{"compound": "TiAg", "space_group": "Pm-3m", "method": "DFT (PBEsol)", "DOS within ~0.2 eV of E_F [states/eV per atom]": 0.964, "mean carrier speed at the Fermi energy [10⁵ m/s]": 2.876, "spin polarization around the Fermi energy [%]": -0.65, "highest spin magnetic moment among all atomic sites [μ_B]": 0.738, "total-energy difference E − E_P4/mmm [meV/atom]": 71.45}
{"compound": "C₆H₆BrN", "space_group": "P2₁/m", "system": "pressurized to 3 GPa", "method": "RS-DDH", "calculated lowest direct bandgap [eV]": 5.835}
{"compound": "Ba₆Mn₂N₆O", "space_group": "R3̄", "method": "PBEsol+DMFT", "maximum dynamically screened moment of a d shell in the paramagnetic state [μ_B]": 0.812, "maximum instantaneous local moment of a d shell [μ_B]": 1.860, "mass enhancement m*/m": 1.658}
{"compound": "TlSnSbBr6", "space_group": "P312", "method": "TASK", "calculated lowest direct bandgap [eV]": 3.294}
{"compound": "Li₄MgP₂", "space_group": "R3̄m", "method": "r2SCAN meta-GGA", "m_e* [m0]": 0.23}
{"compound": "C₉H₈BrNTe", "space_group": "P1̄", "method": "rVV10", "atomic volume [A^3/atom]": 12.1}
{"compound": "PbGeTe₆", "space_group": "P4/mmm", "system": "+1.6% biaxial strain parallel to (110)", "method": "r2SCAN meta-GGA", "DOS within ~0.2 eV of E_F [states/eV per atom]": 0.385, "mean in-plane stress (negative in compression) [GPa]": 0.779}
{"compound": "Co₆HfZr₂Si₆", "space_group": "C2/m", "system": "sheared by +3.6% between the [010] and [001] axes", "method": "DFT (PBEsol)", "DOS within ~0.4 eV of E_F [states/eV per atom]": 0.578, "E_strained − E_unstrained [meV/atom]": 7.600, "σ_shear [GPa]": 5.145}
{"compound": "Cd3Hg4STe6", "space_group": "R3m", "method": "PET-OMAD-S (machine-learned potential)", "elastic modulus C44 [GPa]": 10.47, "Voigt-Reuss-Hill Poisson ratio ν_VRH": 0.366, "longitudinal sound velocity v_l (polycrystalline) [km/s]": 2.900, "polycrystalline shear wave velocity [km/s]": 1.333, "Debye temperature from elastic constants [K]": 139.4}
{"compound": "rhombohedral BiAlO3", "space_group": "R3c", "system": "+2.4% uniaxial strain along [11-20]", "method": "WC", "calculated lowest direct bandgap [eV]": 2.866}
{"compound": "C₆H₄ClNO₂", "space_group": "P1̄", "system": "pressurized to 1.5 GPa", "method": "rVV10", "atomic volume [A^3/atom]": 10.0, "expt.": "C6H4ClNO2 (P-1) at ambient pressure: volume 11.04 Å³/atom (90 K, diffraction)"}
{"compound": "Ta₂RuPt", "space_group": "Cmmm", "system": "uniaxially strained by -1.6% along [001]", "method": "r2SCAN meta-GGA", "distance from Pt to its farthest first-shell neighbor [Å]": 2.908, "mean transverse normal strain [%]": 0.594}